At the LDA level, the (10$\bar{1}$0) facet of Ni$_{2}$Ge (space group P6$_{3}$/mmc) (3.4 Å film) (remark: doubtful: it includes the strain energy of another functional's geometry) shows a surface energy σ of 2.08 J/m^2.
According to LDA, SnHgSeTe (space group Pm) (under -1.6% of biaxial strain in the (100) plane ({100} on the underlying tetragonal axes)) (remark: doubtful) has a density of electronic states g(E) within roughly 0.4 eV on either side of the Fermi level of 0.348 states/eV per atom.
According to PBEsol, the (110) facet of B2 MgAg (11.6 Å film) has a vacuum work function of 4.17 eV.
According to MS2, neutral Ta on the W site in Ta$_{3}$WN$_{4}$ (space group P$\bar{6}$m2) (32-atom cell, from the pure elements) (remark: doubtful: it includes the strain energy of another functional's geometry) has a formation energy E$_{f}$ of -2.72 eV.
According to LAK, W$_{2}$MoGe$_{6}$ (space group C222) (remark: doubtful: it includes the strain energy of another functional's geometry) has a ΔE$_{f}$ of 0.24 eV per atom.
At the PBE level, a Ge substitutional on As (site 2 of 5) in Al$_{6}$As$_{5}$Sb (space group P3m1) (5% Ge) (remark: doubtful: the moment doesn't fit the electron count, so bands are partly filled on this k-mesh) shows a theoretical maximum bandgap in the neighbourhood of the Fermi energy of 0.679 eV and a theoretical energy gap between occupied and unoccupied states of 0.000 eV.
According to PBE, the (110) surface of MgCd2ZnS2O2 (space group Amm2) (8.7 Å film) has an ionization energy of 5.62 eV.
At the SevenNet-l3i5+D3(BJ) (machine-learned potential) level, Cs$_{2}$CdS$_{2}$O$_{6}$ (space group R$\bar{3}$m) shows a ΔE$_{f}$ of -1.61 eV per atom.
According to r²SCAN+rVV10, a two-dimensional crystal of NbMoSe$_{4}$ (space group Cm) (1 layer) (remark: doubtful: it includes the strain energy of another functional's geometry) has a ΔE$_{f}$ of -0.77 eV per atom.
According to r²SCAN+D3(BJ), Rb$_{2}$SeBr$_{3}$Cl$_{3}$ (space group R$\bar{3}$m) has a ρ$_{calc}$ of 3.675 g cm⁻³, an average nearest-neighbour interatomic distance of 2.711 angstrom, an a-axis lattice constant of 7.264 angstrom, a lattice constant c of 35.36 angstrom and an average distance between Rb and its 9 nearest neighbours of 3.589 angstrom.
At the PBEsol level, Mg$_{2}$CdZnO$_{4}$ (space group P4mm) shows an atomic volume of 10.6 A^3/atom.
According to PBE, the (11$\bar{2}$0) facet of SnHfGe$_{2}$ (space group R3m) (6.5 Å film) (remark: doubtful: the cells may differ in a second way, such as a distortion that only some of them made, so their differences needn't come from the stated change) has a vacuum work function of 4.24 eV.
In experiments on ZrO2 (phase not stated), the formation enthalpy is -1100.6 kJ/mol, or -3.8023 eV/atom (298 K). According to LAK, tetragonal ZrO$_{2}$ (remark: doubtful: it includes the strain energy of another functional's geometry) has a ΔE$_{f}$ of -3.78 eV per atom.
According to PBEsol, the (001) facet of Hf$_{2}$Ti$_{3}$N$_{5}$ (space group Immm) (15.3 Å film) has a surface energy σ of 3.16 J/m^2.
According to PBE+D3(BJ), a sheet of Bi2SeS2 (space group Pm) (2 layers) has a m$_{h}$* (harmonic average over directions) of 6.438 m0.
According to PBE, the (10$\bar{1}$0) facet of NiZnSn$_{2}$ (space group P$\bar{3}$m1) (7.2 Å film) has a vacuum work function of 4.21 eV.
At the PBE level, tetragonal WB shows a density of electronic states g(E) within roughly 0.4 eV on either side of the Fermi level of 0.321 states/eV per atom.
At the PBE+D3 level, the (100) surface of In3Ga2P5 (space group I-4m2) (4.1 Å film) (remark: doubtful: it includes the strain energy of another functional's geometry) shows a surface energy σ of 0.66 J/m^2.
According to r2SCAN, neutral Si on the C site in CSi$_{7}$ (space group P$\bar{4}$m2) (32-atom cell) has an average displacement of first-nearest-neighbor atoms away from the defect site of 0.280 angstrom and a maximum host-atom displacement of 0.280 angstrom.
At the PBE level, PtCu$_{2}$Al$_{2}$ (space group C2/m) (remark: without LO-TO splitting) shows a highest-frequency Γ mode without LO–TO splitting of 304 1/cm.
At the LDA level, the (010) surface of Ga2AlPAs2 (space group Imm2) (18.0 Å film) shows an electron affinity χ of 4.31 eV.
According to PBE, CoNi$_{3}$O$_{6}$ (space group R3) has a theoretical energy gap of 0.00 eV.
According to rev-vdW-DF2, a two-dimensional crystal of FeS (space group P4/nmm) (2 layers) (remark: doubtful) has a density of electronic states g(E) within roughly 0.2 eV on either side of the Fermi level of 0.521 states/eV per atom.
According to revPBE, the (100) facet of WTiO$_{4}$ (space group Imm2) (8.0 Å film) has an ionization energy of 3.14 eV.
According to PBEsol, the (11$\bar{2}$0) facet of Ti$_{2}$VCN$_{2}$ (space group P3m1) (8.9 Å film) has a vacuum work function of 3.57 eV.
At the SCAN level, Mo2SbS2 (space group P21/m) shows a density of electronic states g(E) within roughly 0.4 eV on either side of the Fermi level of 0.305 states/eV per atom.
According to PBEsol, the (100) facet of W$_{2}$MoSi$_{6}$ (space group C2/m) (7.8 Å film) has a surface energy σ of 2.71 J/m^2.
At the PBE level, the (010) facet of Cd$_{3}$ZnSe$_{2}$Te$_{2}$ (space group Cm) (8.9 Å film) shows a surface energy σ of 0.19 J/m^2.
According to PBE, KNa$_{3}$Te$_{2}$ (space group P$\bar{4}$m2) has a transverse elastic wave velocity in the polycrystal of 1.679 km/s and an elastic Debye temperature θ$_{D}$ of 168.8 K.
In experiments on MgFe2O4 (Fd-3m), the volume is 10.43 Å³/atom (diffraction). At the PBEsol level, magnesioferrite (MgFe$_{2}$O$_{4}$) (remark: not the ground state) shows an atomic volume of 10.7 A^3/atom.
According to PBEsol, B substituting for Si (site 2 of 3) in TiSiC2 (space group P3m1) (1 in 9) has a substitutional energy of 2.88 eV.
At the PBE level, the (010) facet of Ge$_{2}$STe (space group Cm) (4.0 Å film) shows an electron affinity χ of 3.95 eV.